Al6Ga2Ru (space group P31m, no. 157) / r2SCAN / unit cell dimension a: 7.101 Å / lattice parameter c: 3.261 Å
post-perovskite MgGeO3, lead at the germanium position, 1 in 6 / HSE06 / unit cell dimension a: 2.871 Å / lattice parameter b: 9.535 Å / lattice parameter c: 7.098 Å / doped-site bond distance d_avg, averaged over the 6 nearest neighbours: 2.121 Å / volumetric strain based on volume per atom: 7.159 %
In7GaAs5Sb3 (space group Pm) / r2SCAN / unit cell dimension a: 6.208 Å / lattice parameter b: 4.396 Å / lattice parameter c: 17.66 Å
Ba2LaRuO6 (space group R-3), Al substituting for Ru, 1 in 4 / r2SCAN (remark: not the ground state) / unit cell dimension a: 6.058 Å / lattice parameter c: 14.68 Å / doped-site bond distance d_avg, averaged over the 6 nearest neighbours: 1.954 Å / volumetric strain based on volume per atom: -0.882 %
Ca4GeSe5 (space group I4, no. 79) / r2SCAN / unit cell dimension a: 9.331 Å / lattice parameter c: 5.915 Å
SnSi2 (space group P2/m, no. 10), nitrogen at the silicon position (site 2 of 4), 1 in 16 / r2SCAN / unit cell dimension a: 7.298 Å / lattice parameter b: 4.024 Å / lattice parameter c: 9.892 Å / doped-site bond distance d_avg, averaged over the 4 nearest neighbours: 2.227 Å / volumetric strain based on volume per atom: -1.774 %
B2 VRu (space group Pm-3m), Na substituting for V, 1 in 16 / r2SCAN / unit cell dimension a: 2.992 Å / doped-site bond distance d_avg, averaged over the 8 nearest neighbours: 2.664 Å / volumetric strain based on volume per atom: 0.566 %
VTi4N4 (space group I4/m, no. 87) / r2SCAN / unit cell dimension a: 6.564 Å / lattice parameter c: 4.250 Å / mass per unit volume: 5.413 g/cm3 / avg. NN distance r_NN: 2.028 Å / minimum atomic pair distance r_min: 2.025 Å
BiTaO4 (space group P-1), Gd substituting for Ta (site 1 of 2), 1 in 4 / PBEsol / unit cell dimension a: 5.425 Å / lattice parameter b: 7.983 Å / lattice parameter c: 7.683 Å / doped-site bond distance d_avg, averaged over the 6 nearest neighbours: 2.267 Å / volumetric strain based on volume per atom: 1.920 %
SnCd4Se5 (space group C2/m, no. 12) / r2SCAN / unit cell dimension a: 7.047 Å / lattice parameter b: 4.068 Å / lattice parameter c: 16.75 Å
SrO2, (100) thin film, about 10 Å thick / PBEsol / unit cell dimension a: 4.859 Å / lattice parameter b: 8.150 Å / avg. NN distance r_NN: 1.806 Å / thickness d from the bottommost to the topmost atom: 9.010 Å
Ti2Ni2Al (space group P4/mbm), Co substituting for Ni, 1 in 12 / r2SCAN / unit cell dimension a: 6.758 Å / lattice parameter c: 3.012 Å / doped-site bond distance d_avg, averaged over the 9 nearest neighbours: 2.507 Å / volumetric strain based on volume per atom: -0.196 %
MgNaRb2F6 (space group Fm-3m, no. 225), scandium at the magnesium position, 1 in 4 / r2SCAN / unit cell dimension a: 8.472 Å / doped-site bond distance d_avg, averaged over the 6 nearest neighbours: 2.016 Å / volumetric strain based on volume per atom: 1.335 %
Ti6Ba2O13 (space group C2/m, no. 12) / r2SCAN / unit cell dimension a: 14.98 Å / lattice parameter b: 3.950 Å / lattice parameter c: 9.091 Å
Ti2Ni2Cu2InAl (space group P-4m2) / r2SCAN / unit cell dimension a: 4.237 Å / lattice parameter c: 6.074 Å
Ga3InPAs3 (space group Pmm2, no. 25) / r2SCAN / unit cell dimension a: 4.049 Å / lattice parameter b: 8.086 Å / lattice parameter c: 5.730 Å
PdRb2I6 (space group I4/m, no. 87) / HSE06 / unit cell dimension a: 7.974 Å / lattice parameter c: 11.77 Å / mass per unit volume: 4.611 g/cm3 / avg. NN distance r_NN: 2.940 Å / minimum atomic pair distance r_min: 2.679 Å
Bi2Te3-type In2Te3 (space group R-3m, no. 166), scandium at the indium position, 1 in 14 / r2SCAN+rVV10 / unit cell dimension a: 4.259 Å / lattice parameter c: 29.61 Å / doped-site bond distance d_avg, averaged over the 6 nearest neighbours: 2.949 Å / volumetric strain based on volume per atom: 0.574 %
HZnOF (space group Pnma) / r2SCAN / unit cell dimension a: 10.31 Å / lattice parameter b: 3.127 Å / lattice parameter c: 4.631 Å; vs measured: a = 10.228, b = 3.112, c = 4.716 Å (diffraction, on the paper's own axes)
TlKCl4 (space group I4_1/a, no. 88) / PBEsol / unit cell dimension a: 6.914 Å / lattice parameter c: 15.12 Å / mass per unit volume: 3.540 g/cm3 / avg. NN distance r_NN: 2.575 Å / average bond length from K to its 8 closest atoms: 3.207 Å; vs measured: a = 6.892, c = 15.327 Å (diffraction)
LaSc4Ni5 (space group P4/mmm) / r2SCAN / unit cell dimension a: 3.205 Å / lattice parameter c: 16.25 Å / mass per unit volume: 6.091 g/cm3 / avg. NN distance r_NN: 2.734 Å / average bond length from La to its 14 closest atoms: 3.180 Å
SrBa2B2O6 (space group C2/m, no. 12) / HSE06 / unit cell dimension a: 9.786 Å / lattice parameter b: 5.474 Å / lattice parameter c: 6.948 Å / mass per unit volume: 4.908 g/cm3 / avg. NN distance r_NN: 1.731 Å / angle β between the conventional lattice vectors a and c: 119.2 degrees
CdCu2Yb5 (space group Fmmm, no. 69), tantalum at the ytterbium position (3-fold site), 1 in 20 / PBEsol / unit cell dimension a: 10.66 Å / lattice parameter b: 10.70 Å / lattice parameter c: 13.55 Å / doped-site bond distance d_avg, averaged over the 3 nearest neighbours: 2.624 Å / volumetric strain based on volume per atom: -2.634 %
SnAg2La (space group P6_3/mmc, no. 194) / r2SCAN / unit cell dimension a: 4.813 Å / lattice parameter c: 9.637 Å / mass per unit volume: 8.133 g/cm3 / avg. NN distance r_NN: 2.982 Å / minimum atomic pair distance r_min: 2.923 Å
VSiSb (space group P4/nmm, no. 129) / r2SCAN / unit cell dimension a: 3.542 Å / lattice parameter c: 7.806 Å / mass per unit volume: 6.808 g/cm3 / avg. NN distance r_NN: 2.598 Å / minimum atomic pair distance r_min: 2.505 Å
Ni3CuY2Ge4 (space group P-4m2, no. 115), arsenic at the germanium position (site 2 of 3), 1 in 12 / r2SCAN / unit cell dimension a: 4.076 Å / lattice parameter c: 9.620 Å / doped-site bond distance d_avg, averaged over the 4 nearest neighbours: 2.336 Å / volumetric strain based on volume per atom: 0.207 %
Mn6V5Ge (space group Cmmm, no. 65) / r2SCAN (remark: doubtful) / unit cell dimension a: 4.238 Å / lattice parameter b: 12.72 Å / lattice parameter c: 6.006 Å / mass per unit volume: 6.737 g/cm3 / avg. NN distance r_NN: 2.581 Å / minimum atomic pair distance r_min: 2.573 Å
TlRb2Br3 (space group Immm, no. 71) / HSE06 / unit cell dimension a: 4.880 Å / lattice parameter b: 6.888 Å / lattice parameter c: 14.63 Å / mass per unit volume: 4.153 g/cm3 / avg. NN distance r_NN: 3.425 Å / minimum atomic pair distance r_min: 3.405 Å
Ti12AgIn3 (space group P4/mmm), Pb substituting for In (site 2 of 2), 1 in 6 / r2SCAN / unit cell dimension a: 4.141 Å / lattice parameter c: 16.55 Å / doped-site bond distance d_avg, averaged over the 12 nearest neighbours: 2.950 Å / volumetric strain based on volume per atom: 0.332 %
CaLaCuSSe2 (space group Cmcm), Sc substituting for Ca, 1 in 6 / r2SCAN / unit cell dimension a: 4.001 Å / lattice parameter b: 12.88 Å / lattice parameter c: 11.00 Å / doped-site bond distance d_avg, averaged over the 6 nearest neighbours: 2.870 Å / volumetric strain based on volume per atom: -1.664 %
CoIr9Ru2 (space group P4/mmm, no. 123), gallium at the cobalt position, 1 in 4 / PBEsol / unit cell dimension a: 3.798 Å / lattice parameter c: 11.40 Å / doped-site bond distance d_avg, averaged over the 12 nearest neighbours: 2.709 Å / volumetric strain based on volume per atom: 0.582 %
Sn2TlAgCl6 (space group P1, no. 1) / PBEsol / unit cell dimension a: 6.707 Å / lattice parameter b: 7.373 Å / lattice parameter c: 7.502 Å